Computed values

orthorhombic ordered Ga0.6Al0.4P0.8Sb0.2 (No. 44), (010) slab, 7.9 Å film | BLYP | electron affinity 3.68 eV
trigonal TaSn3S7Se (No. 156), Nb_Ta, 1 in 4 | TM | average DOS within approximately ±0.4 eV of the Fermi level 0.191 states/eV per atom
ZrS2, As_S in a sheet, 1 in 24 | LDA (remark: doubtful) | WF 6.45 eV
cubic CaAuCu4 (No. 216), Ca_Au×, 24-atom cell, from the pure elements | PBEsol | formation enthalpy 0.82 eV
tetragonal RhPt2Zn3 (No. 123), (101) slab, 11.4 Å film | HSE06 | WF 4.46 eV
tetragonal Am (No. 139), V_Am×, 32-atom cell, from the pure elements | LDA (remark: doubtful: it includes the strain energy of another functional's geometry) | formation enthalpy 1.10 eV
hexagonal TiRuP (No. 189), (10-10) slab, 16.1 Å film | MACE-MPA-0 (machine-learned potential) | E_surf 2.09 J/m2
triclinic In7P2Sb5 (No. 1), S_Sb (site 5 of 5), 1 in 10 | r2SCAN+D3(BJ)+SOC (remark: doubtful: it includes the strain energy of another functional's geometry) | energy of substitution -0.30 eV
tetragonal HfSiC2 (No. 115), Sb_Si, 1 in 8 | rev-vdW-DF2 (remark: doubtful: it includes the strain energy of another functional's geometry) | energy of substitution 2.54 eV
CaNi4Sn6 (I-42m), (001) surface, 4.7 Å film | optB88-vdW | WF 4.19 eV
tetragonal Mg2Y (No. 141), Lu_Y, 1 in 8 | PBEsol | energy of substitution 0.15 eV
cubic Mg2C (No. 225), (110) slab, 11.5 Å film | PBEsol+D3(BJ) (remark: doubtful: it includes the strain energy of another functional's geometry) | E_surf 1.89 J/m2
Cd5HgS5Se (Pm) | HSE06 (remark: doubtful: it includes the strain energy of another functional's geometry) | ΔH_mix relative to Cd6S5Se (R3m) and Hg6S5Se (R3m) -1.795 meV per atom
BaTa4O6 (P4/mmm), Sr substituting for Ba, 1 in 4 | GAM | average DOS within approximately ±0.4 eV of the Fermi level 0.206 states/eV per atom
monoclinic PbGe3STe2Se (No. 8) | HISS | calculated energy band gap 0.86 eV
Ba2In2O5 (C2/m), (001) surface, 17.8 Å film | r2SCAN+D3(BJ)-ATM | calculated minimum direct band gap 1.610 eV [lab value: Ba2In2O5 (Ima2): optical gap = 2.94 eV (at an unstated temperature, by diffuse reflectance spectroscopy, on a polycrystal)]
V4W3Cr (P4/mmm), neutral V vacancy (14-fold site), 32-atom cell | MS-PBEl | average DOS within approximately ±0.4 eV of the Fermi level 0.954 states/eV per atom
Hf2NbC3 (I4/mmm) | PET-OMAD-S (machine-learned potential) | c44 132.3 GPa | Poisson's ratio (Voigt–Reuss–Hill average) 0.227 | longitudinal wave velocity of the polycrystalline aggregate 6.401 km s⁻¹ | polycrystalline transverse sound velocity 3.805 km s⁻¹ | elastic Debye temperature θD 551.2 K
Sn4PtS10 (P-3m1), P substituting for S (site 3 of 5), 1 in 30 | r2SCAN+rVV10 | energy of substitution 2.45 eV
Zr4Ru (P-1) | PBEsol | volume 19.9 Å3/atom
monoclinic SrTa2O6 (No. 12), (010) slab, 5.8 Å film | HSE06 | VBM depth below vacuum 7.45 eV
hexagonal MgPdGa (No. 189) | PBEsol | c33 119.6 GPa | c44 48.58 GPa | Poisson's ratio (Voigt–Reuss–Hill average) 0.303 | longitudinal wave velocity of the polycrystalline aggregate 4.825 km s⁻¹ | polycrystalline transverse sound velocity 2.563 km s⁻¹ | elastic Debye temperature θD 338.5 K
tetragonal FeNi5Ga2 (No. 139), (100) slab, 3.7 Å film | PBEsol | WF 4.64 eV
CaNiSi2, (11-20) surface slab, about 8 Å thick (on the ordered crystal's own axes), with Ba for the outermost Ca | HSE06 | WF 2.81 eV
trigonal CoCuSnBi (No. 156), Bi_i×, 36-atom cell, from the pure elements | PBEsol (remark: doubtful: the cell, or its vacuum, may be too small for this result) | formation enthalpy 2.34 eV
monoclinic Rb2Cd2OSe2 (No. 12) | PBEsol | compression modulus 26 GPa
D4-ordered AgSbTe2, (110) slab, 15.0 Å film | r2SCAN+rVV10 (remark: doubtful: the k-mesh, or the interpolation on it, may be too coarse) | WF 4.36 eV
tetragonal Pt5PdZn4 (No. 123) | PBEsol | c33 252.1 GPa | c44 91.44 GPa | Poisson's ratio (Voigt–Reuss–Hill average) 0.342 | longitudinal wave velocity of the polycrystalline aggregate 4.434 km s⁻¹ | polycrystalline transverse sound velocity 2.170 km s⁻¹ | elastic Debye temperature θD 300.2 K
trigonal ScCuSe2 (No. 156) | MACE-MPA-0 (machine-learned potential) | formation enthalpy -1.11 eV atom⁻¹
LiRuF6 (P312), neutral Li interstitial, 24-atom cell, from the pure elements | HSE06 (remark: doubtful: it includes the strain energy of another functional's geometry) | formation enthalpy -4.51 eV
trigonal Ni2Cu4Al9 (No. 164), Ni_i×, 45-atom cell | HSE06 | average DOS within approximately ±0.4 eV of the Fermi level 0.188 states/eV per atom
C40 CrSi2 (No. 180), Co_Si, 1 in 18 | N12-SX (remark: doubtful: the run may have ended in a false, metastable or unconverged electronic or spin state) | cell spin magnetic moment 3 Bohr magnetons | max. atomic spin moment ms 1.194 Bohr magnetons